Calculated properties

Crystal & Symmetry & Case & Method & Remark & Result & observed \\
\hline
orthorhombic Sr2Ta2O7 & No. 63 & at a pressure of 20 GPa & rVV10 & - & theoretical Eg^dir 2.788 eV & Sr2Ta2O7 (Cmcm) at ambient pressure: band gap = 4.6 eV \\
periclase (MgO) & - & - & DFT-LDA & - & theoretical Eg^dir 4.705 eV & band gap = 7.8 eV (direct) \\
orthorhombic Ga2BAs3 & No. 44 & at the lattice parameters of Ga2BP3 & HSE06 hybrid DFT & - & theoretical Eg^dir 1.536 eV & - \\
LiAgTe & F-43m & - & AM05 & - & theoretical Eg^dir 0.759 eV & - \\
HfSn2Se6 & C2/m & on the lattice of TiSn2Se6 & HSE06 hybrid DFT & - & theoretical Eg^dir 1.192 eV & - \\
rhombohedral Mg2Pb3S3Se2 & No. 166 & -1% (10-10) biaxial strain & DFT-LDA & - & theoretical Eg^dir 0.531 eV & - \\
tetragonal BVO4 & No. 141 & at the lattice parameters of BTaO4 & HSE06 hybrid DFT & - & theoretical Eg^dir 2.029 eV & - \\
monoclinic AuTlBr4 & No. 12 & -1.5% (010) biaxial strain & HSE06 hybrid DFT & - & theoretical Eg^dir 1.581 eV & - \\
orthorhombic RbKAuAs & No. 40 & at a pressure of 1.5 GPa & HSE06 hybrid DFT & - & theoretical Eg^dir 1.644 eV & - \\
orthorhombic GeS2 & No. 72 & at the lattice parameters of SiS2 & r²SCAN+D3(BJ) & - & theoretical Eg^dir 2.363 eV & - \\
trigonal MgSnSe2 & No. 164 & at the lattice parameters of MgGeSe2 & HLE17 & - & theoretical Eg^dir 0.897 eV & - \\
rhombohedral AgTaO3 & No. 167 & - & HSE06 hybrid DFT & - & theoretical Eg^dir 3.569 eV & - \\
rhombohedral CaZrN2 & No. 166 & - & GLLB-SC & - & theoretical Eg^dir 2.526 eV & - \\
monoclinic K4HClBr2 & No. 10 & +1.5% (001) biaxial strain & r2SCAN meta-GGA & - & theoretical Eg^dir 4.434 eV & - \\
Cd2Al2S2Se3 & P-3m1 & on the lattice of Mg2Al2S2Se3 & HSEsol & - & theoretical Eg^dir 1.714 eV & - \\
MgTe & R-3m & - & B1WC & - & theoretical Eg^dir 2.960 eV & MgTe (F-43m): band gap = 3.5 eV (quoted in the Experimental column of Table 1) \\
Ag2ZnSiO4 & Pc & - & rVV10 & - & theoretical Eg^dir 0.589 eV & - \\
Be2Zn2TeSe3 & Pm & -2% biaxial strain in the (100) plane & HSE06 hybrid DFT & - & theoretical Eg^dir 2.305 eV; total energy per atom referenced to zero strain 8.143 meV atom⁻¹; avg. in-plane stress (+ = tension) -3.089 GPa & - \\
tetragonal Si3Ge2Sn & No. 119 & under uniaxial strain of +1.2% in the [001] direction & DFT (PBEsol) & doubtful: the gap is so narrow that the bands may be crossed or inverted & theoretical Eg^dir 0.163 eV & - \\
tetragonal BeSe & No. 129 & - & HSE06+D3(BJ) & - & theoretical Eg^dir 3.506 eV & BeSe (zincblende, F-43m): smallest direct gap = 5.5 eV (direct gap at zone centre) \\
FrCs2I3F6 & C2/m & - & DD-RSH-CAM & - & theoretical Eg^dir 6.468 eV & - \\
3R-AgAlO2 & - & -0.8% (0001) biaxial strain & HSE06 hybrid DFT & - & theoretical Eg^dir 4.180 eV & - \\
monoclinic Rb2BaThSe4 & No. 10 & - & DFT (PBEsol) & - & theoretical Eg^dir 1.921 eV & - \\
tetragonal Li2ZnSiS4 & No. 82 & - & r2SCAN meta-GGA & - & theoretical Eg^dir 3.914 eV & - \\
M-YTaO4 & No. 15 & - & evGW0@r²SCAN & - & theoretical Eg^dir 6.478 eV & band gap = 5.0 eV (transmittance) \\
cubic TiRuTe & No. 216 & at the lattice parameters of TiFeTe & r²SCAN+rVV10 & - & theoretical Eg^dir 2.024 eV & - \\
trigonal Hg2Zn4S3Se3 & No. 156 & under uniaxial strain of +1% in the [0001] direction & HSE06 hybrid DFT & - & theoretical Eg^dir 1.462 eV; total energy per atom referenced to zero strain 0.692 meV atom⁻¹; σ (uniaxial, tension positive) 0.947 GPa & - \\
trigonal Cd5MgS4Te2 & No. 156 & - & HSE06 hybrid DFT & - & theoretical Eg^dir 0.784 eV & - \\
tetragonal TiSiC2 & No. 115 & - & DFT (PBEsol) & - & theoretical Eg^dir 0.364 eV & - \\
monoclinic Au2AsPO8 & No. 5 & under uniaxial strain of +1.2% in the [010] direction & HSE06 hybrid DFT & - & theoretical Eg^dir 3.615 eV & - \\
CsNaAuBi & Ama2 & - & CAM-B3LYP & - & theoretical Eg^dir 3.059 eV & - \\
trigonal TiHf3SSe7 & No. 156 & - & HSEsol & - & theoretical Eg^dir 0.823 eV & - \\